Calculations on RhNi$_{7}$ (space group Fm-3m) (under biaxial strain of -1.6% in the (001) plane) with HSE06 yield an electronic density of states near the Fermi level (within about 0.2 eV) of 0.350 states/eV per atom, a spin polarization near E$_{F}$ of -26.11 % and a maximum local spin moment of 1.165 Bohr magnetons. Calculations on Sc$_{2}$TiIn (space group P4/mmm) with LDA yield an electronic density of states near the Fermi level (within about 0.2 eV) of 1.156 states/eV per atom and a mean Fermi velocity ⟨v$_{F}$⟩ of 2.685 10⁵ m/s. With r2SCAN, we obtain for TiPt$_{2}$Al (space group P4/mmm) (under biaxial strain of -2% in the (001) plane) (remark: without LO-TO splitting) a highest phonon wavenumber at q = 0 (without LO–TO splitting) of 360 cm^-1. With MACE-MPA-0 (machine-learned potential), we obtain for TlAgMnSnBr6 (space group R3) a mean atomic volume of 32.2 A^3/atom. Calculations on Zr3ZnP (space group Cmcm) (on the lattice of Zr3SiP) with PET-MAD-S 1.6 (machine-learned potential) (remark: doubtful: it relaxed to a cell whose proportions differ from the given one's by over 8%) yield a Hill shear modulus of 43.41 GPa, a Hill-averaged Young's modulus of 116.6 GPa, a Poisson's ratio ν$_{H}$ in the Hill approximation of 0.343, a v$_{L}$ (polycrystal) of 5.435 km/s, a S-wave velocity of the polycrystalline material of 2.655 km/s and an elastic-constant Debye temperature T$_{D}$ of 327.4 K. Calculations on LaSF (space group P4/nmm) (+1% biaxial strain in the (001) plane, other dimensions held) with PBEsol yield an electron band mass of 0.45 m0. With HSE06, we obtain for In$_{2}$BiTe (space group P4/mmm) a frequency of the lowest Γ-point optical mode (negative values denote imaginary frequencies) of 11.09 cm^-1. Calculations on elpasolite Cs$_{2}$NaYbF$_{6}$ with mBEEF yield a mean atomic volume of 18.4 A^3/atom. With PET-OMAD-S (machine-learned potential), we obtain for TiSn$_{3}$S$_{6}$Se$_{2}$ (space group R-3m) a mean atomic volume of 22.9 A^3/atom. With evGW0@r2SCAN, we obtain for ordered GaTe$_{0.5}$Se$_{0.5}$ (space group Ima2) (ε$_{biax}$ = +3% in the (001) plane, all other strains zero) a calculated direct band gap of 0.880 eV. As measured, GaTe0.5Se0.5 (alloy, monoclinic, C2/m) has a band gap of 1.8 eV (nanostructure, photoluminescence). Calculations on Sc$_{3}$CoCu$_{2}$ (space group P4/mmm) with PBEsol yield a net spin moment of 0.03 Bohr magnetons per atom. With CHGNet 0.3.0 (machine-learned potential), we obtain for Zr$_{5}$WZn$_{2}$ (space group I4/mmm) (under biaxial strain of -1% in the (110) plane) an energy difference ΔE with respect to the unstrained lattice of 0.848 meV atom⁻¹ and a ⟨σ$_{∥}$⟩ (tension positive) of -0.653 GPa.